DFT (PBE) predicts that FeCo3PtNi3 in P4mm has an average volume per atom of 11.7 Å³/atom.
MACE-MPA-0 (machine-learned potential) predicts that NaCl-type YAs has an average volume per atom of 24.9 Å³/atom. When it is measured, the volume is 24.21 Å³/atom (diffraction).
DFT (PBEsol) predicts that rock-salt NiO has an average volume per atom of 8.7 Å³/atom. When NiO (Fm-3m) is measured, the volume is 9.11 Å³/atom (diffraction).
PW91 predicts that TiLi in P4/nmm has an average volume per atom of 18.3 Å³/atom.